1. CoReTb (space group Imma): r2SCAN, quasi-harmonic to first order direction-averaged linear expansion coefficient αL(300 K) computed with the r2SCAN functional 8.2 10⁻⁶/K, r2SCAN average linear TEC in the range 300–1000 K 8.5 10⁻⁶/K, r2SCAN-calculated mean Grüneisen constant at room temperature 1.47, constant-volume thermal pressure coefficient at room temperature from the r2SCAN functional 3.45 MPa/K
2. ordered Sr0.5Ca0.5Ga2(10-12) (space group P6/mmm): r²SCAN γ_surf 0.88 J/m²
3. CuO (space group P4_2/m): r2SCAN+U calculated band-gap energy 1.10 eV
4. Rb3Sb10Sn6TlZn7 (space group R3c): HSE06 calculated Eg (direct) 0.94 eV, crystal density 5.65 g/cm³, decomposition energy ΔEd (compound minus competing phases) 15 meV per atom
5. Ni2Ge3O8 (space group R-3m), temperature: 300, mass of: Ni, mass: 24.3: Boltzmann equation in r2SCAN+U, with Ni's mass set to 24.3 (remark: without scattering by spins) κ_lat,b(300 K) from r²SCAN+U BTE calculations with the mass of one atomic species changed 20.07 W/m·K, r²SCAN+U Boltzmann transport lattice thermal conductivity κ_lat along c at room temperature with one element assigned a different mass 8.15 W/m·K
6. 3R-CaSi2 (space group R-3m): rev-vdW-DF2 crystal density 2.40 g/cm³, decomposition energy ΔEd (compound minus competing phases) -16 meV per atom, total DOS at the Fermi energy 0.24 per eV per atom [experiment: CaSi2 (C12, R-3m): density 2.5 g/cm³]
7. Ba2Ir2O9Sr (space group Cm): HSE06 calculated Eg (direct) 2.18 eV, crystal density 7.18 g/cm³, decomposition energy ΔEd (compound minus competing phases) 29 meV per atom
8. Be2P2SeSi (space group I-4m2): r2SCANh net spin moment 0.00 μB/atom
9. LaO6SbSi (space group P6_322): HSE06 volume per atom 12.5 Å³/atom
10. AgMnVO4 (space group Pnma): r2SCAN+U crystal density 5.26 g/cm³
11. KP2PdRb(0 1 0) (space group Cmcm): r2SCAN+rVV10 ionization potential 1.43 eV
12. Ti3B3N (space group Cmcm): r²SCAN ΔEf -1.29 eV/atom
13. AlB2CoO6 (space group P2_1/c), no spin: r²SCAN ΔEf -2.42 eV/atom
14. AlCu2O4 (space group P2/m): r2SCAN+U crystal density 4.43 g/cm³, decomposition energy ΔEd (compound minus competing phases) 145 meV per atom
15. SnO (space group P213): r²SCAN calculated band-gap energy 2.49 eV [experiment: SnO (P4/nmm): band gap 0.7 eV]
16. F3N (space group P2_13): HSE06 calculated band-gap energy 9.09 eV
17. Al3Sc4Zn (space group R-3m): r²SCAN crystal density 3.56 g/cm³, decomposition energy ΔEd (compound minus competing phases) 0 meV per atom, atomization energy per atom 4.01 eV/atom, total DOS at the Fermi energy 0.43 per eV per atom
18. NaCuS (space group R3m), (11-20) surface: r2SCAN+rVV10 γ_surf 0.42 J/m²
19. BrI2Li2Rb (space group Imm2): r2SCAN+rVV10 volume per atom 34.8 Å³/atom
20. rutile (O2Ti): r2SCAN+U net spin moment 0.00 μB/atom
21. BeH2 (space group P4_12_12): HSE06 net spin moment 0.00 μB/atom
22. Cd2Sn2Sb3 (space group R-3m): rev-vdW-DF2 crystal density 6.91 g/cm³, decomposition energy ΔEd (compound minus competing phases) 41 meV per atom, total DOS at the Fermi energy 0.41 per eV per atom
23. LiMgN4WY (space group Pc): r²SCAN modulus of rigidity (G) 25 GPa, Young's modulus (Y) 67 GPa
24. (NO)F·3HF (space group R3): r2SCAN+rVV10 volume per atom 12.8 Å³/atom
25. B2BeS4 (space group Pc): r2SCAN, of the electrons alone, at long wavelengths birefringence Δn 0.037, refractive index (RI) 2.454
26. B4S7Zn (space group C2): r²SCAN K0 88 GPa
27. LaNNi (space group P4_2/mmc): r²SCAN modulus of rigidity (G) 47 GPa, Young's modulus (Y) 126 GPa
28. AsCs3Te3(0 0 1) (space group P2_1/m): r2SCAN+rVV10 γ_surf 0.19 J/m²
29. Ga4O8Si (space group C2/m): Boltzmann equation in r2SCAN coherence fraction κC/(κP + κC) at room temperature from r2SCAN BTE calculations 4.24 %, κL anisotropy (max/min) at room temperature from the r²SCAN phonon BTE 2.18, lattice thermal conductivity along the least conductive direction at room temperature (BTE, r2SCAN) 7.47 W/m·K, mean phonon Γ/ω at room temperature (r2SCAN BTE) 2.37 %, orientationally averaged κ_lat at room temperature from r2SCAN 11.3 W/m·K
30. As5Ga5Se4Si2 (space group C2): r2SCAN+rVV10 volume per atom 23.7 Å³/atom
31. B4CoMn3 (space group Imm2): r²SCAN maximum local moment m_max 2.43 μB, magnetization 1.29 T, unsigned degree of spin polarisation at EF 36 %, energy change from FM to the most stable non-FM ordering 9 meV per magnetic atom
32. AgB3HfMg (space group P-3m1): r²SCAN crystal density 7.89 g/cm³, decomposition energy ΔEd (compound minus competing phases) 50 meV per atom, atomization energy per atom 5.50 eV/atom, total DOS at the Fermi energy 0.14 per eV per atom